formula  space group  case  theory  remark  result  experiment
PtTa  P4/nmm, no. 129  +3% equibiaxial strain in (100), other strain components zero  r2SCAN meta-GGA  -  mean distance to the nearest neighbour 2.725 Å; shortest distance from Ta to its first shell of neighbours 2.725 Å; longest distance from Ta to its first shell of neighbours 3.446 Å  -
CsCl3  R-3m, no. 166  -  HISS  -  volume 32.8 Å³ per atom  -
1T-manganese diselenide  -  -  optB86b-vdW  -  magnetic moment 0.90 μB per atom  MnSe2 (P-3m1): saturation moment per atom = 1.3 μB (monolayer, film, approximate, MBE-grown on GaSe-seeded GaAs)
wurtzite zinc(II) selenide  P63mc, no. 186  under biaxial strain of -4.5% in the (10-10) plane  DFT (PBEsol)  without LO-TO splitting  highest zone-center phonon 243 cm⁻¹  unstrained ZnSe (zinc blende, F-43m): highest zone-centre phonon = 205 cm⁻¹ (powder, 300 K, Raman scattering)
Zn2CuLa  R3m, no. 160  using the LaPtZn2 cell parameters  WC  -  density of states within about 0.2 eV of the Fermi level 0.756 states/eV per atom; mean Fermi velocity 3.631 10⁵ m/s  -
In3GaAlAs5  Cm  -  r2SCAN meta-GGA  -  formation energy -0.44 eV per atom  -
ordered SrGa0.5Al3.5  P-4m2, no. 115  -  r2SCAN meta-GGA  -  volume 22.1 Å³ per atom  -
Zn2BaGeSi  I4mm, no. 107  -  DFT-LDA  -  volume 19.7 Å³ per atom  -
LuIn2GaO6  P-6m2  -  r2SCAN meta-GGA  -  density 7.414 g/cm³; mean distance to the nearest neighbour 2.065 Å; lattice constant a 3.469 Å; lattice constant c 12.26 Å; mean distance from the Lu site to its 5 nearest neighbours 2.095 Å  -
In4Sr3  Immm, no. 71  -  DFT (PBEsol)  doubtful: it relaxed to a cell whose proportions differ from the given one's by over 8%  formation energy -0.45 eV per atom  -
PtTi3Se8  P-3m1, no. 164  using the Hf3PtSe8 cell parameters  r2SCAN+D3(BJ)  -  mean distance to the nearest neighbour 2.578 Å; mean distance from the Ti site to its 6 nearest neighbours 2.598 Å  -
ordered InTe0.5S2.5  P1, no. 1  -  WC  -  volume 27.5 Å³ per atom  -
W2RuNi  Pmm2  -  AM05  -  computed band gap 0.00 eV  -
Cu2Ru  Immm, no. 71  -  HSE06 hybrid DFT  -  computed band gap 0.00 eV  -
PbCa2Sb2  Immm, no. 71  -  DFT (PBEsol)  -  density of states within about 0.2 eV of the Fermi level 0.373 states/eV per atom; shear modulus (Hill average) 23.44 GPa; Young's modulus (Hill average) 59.81 GPa; Poisson's ratio (Hill average) 0.276; longitudinal speed of sound in a polycrystal 3.546 km/s; transverse speed of sound in a polycrystal 1.974 km/s  -
NbO  Pm-3m  +3% biaxial strain in the (110) plane  DFT-LDA  -  density of states within about 0.2 eV of the Fermi level 0.426 states/eV per atom; energy relative to the unstrained cell 32.38 meV/atom; mean in-plane stress, positive in tension 14.06 GPa  -